Simulation summary

Ga2ZnP2I2, 2D sheet by optB88-vdW -> electron affinity 3.86 eV
ZnHg3MgTe5 (space group Imm2, orthorhombic), (100)-oriented surface, film 9.1 angstroms in thickness by DFT (PBEsol) -> electron affinity 4.12 eV
zinc telluride (ZnTe), (110)-oriented surface, film 4.3 angstroms in thickness by DFT (PBE) -> electron affinity 2.78 eV; vs measured: ZnTe (F-43m): electron affinity 3.53 eV
rock-salt CaSe (space group Fm-3m), (001) surface, 8.8 Å film by DFT (r2SCAN) -> electron affinity 2.31 eV; vs measured: CaSe (Fm-3m): electron affinity 2.32 eV (temperature dependence of conductivity and thermionic emission)
tin dioxide (SnO2) (space group P3_121, trigonal), (0001)-oriented surface, film 10.4 angstroms in thickness by DFT (PBE) -> electron affinity 5.73 eV; vs measured: SnO2 (P42/mnm): electron affinity 4.5 eV
Na2KSbS4 (space group I-42m, tetragonal), (001)-oriented surface, film 11.7 angstroms in thickness by DFT (PBEsol) -> electron affinity 3.93 eV
pyrite iron disulfide, (001)-oriented surface, film 5.3 angstroms in thickness by DFT (PBE) (remark: doubtful) -> electron affinity 4.35 eV
HfZrS4 (space group C2/m), sheet, 2 layers by r²SCAN+rVV10 -> electron affinity 5.26 eV
CrTaO4 (space group I41md), (110) surface, 7.0 Å film by DFT (PBEsol) -> electron affinity 5.27 eV
diamond-cubic Ge (space group Fd-3m), (111) surface, 9.9 Å film, hydrogen-capped by DFT (PBEsol) -> electron affinity 4.02 eV
thortveitite (Sc2Si2O7) (space group C2/m), (110) surface, 5.0 Å film by DFT-LDA -> electron affinity 3.63 eV
HgBaO2 (space group R-3m, rhombohedral), (11-20)-oriented surface, film 4.2 angstroms in thickness by DFT (PBE) -> electron affinity 2.06 eV
ordered Si0.5Ge0.25Sn0.25 (space group P3m1, trigonal), (11-20)-oriented surface, H-terminated 6.2 Å slab by rVV10 -> electron affinity 3.20 eV
BaTeS2 (space group P-42_1m, tetragonal), (100)-oriented surface, film 3.6 angstroms in thickness by DFT (PBE) -> electron affinity 3.25 eV
InAlSc4N6 (space group Cmmm, orthorhombic), (010)-oriented surface, film 13.4 angstroms in thickness by DFT (PBEsol) -> electron affinity 3.52 eV
CuPt-type GaAs0.5Sb0.5, (11-20)-oriented surface, film 4.2 angstroms in thickness by WC -> electron affinity 3.70 eV
zinc-blende ZnS, (110)-oriented surface, film 17.1 angstroms in thickness by HSE06@PBE -> electron affinity 3.34 eV; vs measured: electron affinity 3.8 eV ((110) face, photoemission ionisation energy minus band gap)
InAlN2 (space group Cm), (010) surface, 5.0 Å film by DFT (r2SCAN) -> electron affinity 4.24 eV
CdPbSeTe (space group R3m, rhombohedral), (11-20)-oriented surface, film 8.5 angstroms in thickness by MS2 -> electron affinity 3.82 eV
SnSi3CGe3 (space group Cm, monoclinic), (010)-oriented surface, film 3.8 angstroms in thickness by DFT (PBEsol) -> electron affinity 4.25 eV
ZnCdSSe (space group P3m1, trigonal), (11-20)-oriented surface, film 6.2 angstroms in thickness by PW91 -> electron affinity 4.01 eV
ordered Cd0.5Zn0.5Se (space group R3m, rhombohedral), (11-20)-oriented surface, film 8.3 angstroms in thickness by DFT (PBEsol) -> electron affinity 4.16 eV
ordered Mg0.5Zn0.5Se (space group P3m1, trigonal), (11-20)-oriented surface, film 6.1 angstroms in thickness by DFT (PBE) -> electron affinity 3.48 eV
InN (space group F-43m), (110) surface, 7.1 Å film by RPBE -> electron affinity 4.47 eV; vs measured: InN (P63mc): electron affinity 5.8 eV (approximate)
tungsten disulfide (WS2) (space group P6_3/mmc, hexagonal), 2D sheet, 2-layer stack by DFT-LDA -> electron affinity 4.21 eV; vs measured: WS2 (R3m): electron affinity 3.62 eV (film, 1 layer, inverse photoemission with UPS)
ZnCd2S3 (space group P3m1, trigonal), (11-20)-oriented surface, film 6.1 angstroms in thickness by DFT (PBE) -> electron affinity 4.05 eV
3R-molybdenum disulfide (space group R3m, rhombohedral), 2D sheet, 4-layer stack by DFT-LDA (remark: doubtful) -> electron affinity 4.55 eV; vs measured: MoS2 (P63/mmc): electron affinity 4 eV
ZrSSe, 2D sheet by r²SCAN+rVV10 (remark: doubtful) -> electron affinity 5.10 eV
titanium dioxide (TiO2) (space group Pnma, orthorhombic), (001)-oriented surface, film 9.1 angstroms in thickness by DFT-LDA -> electron affinity 4.49 eV; vs measured: TiO2 (phase not stated): electron affinity 4.1 eV (from conduction band minimum versus vacuum)
In3PAsSb, slab cut parallel to the (100) plane, ~9 Å slab cut parallel to {100} of the tetragonal parent structure, with Bi occupying the outermost As sites by DFT (PBE) -> electron affinity 3.99 eV
ordered Ge0.5Sn0.5O2 (space group Cmmm, orthorhombic), (010)-oriented surface, film 6.6 angstroms in thickness by DFT (PBE) -> electron affinity 6.30 eV
ordered Hg0.5Cd0.5Se, slab cut parallel to the (11-20) plane, approximately 9 Å thick, with S on the outermost Se sites by HSE03 -> electron affinity 4.44 eV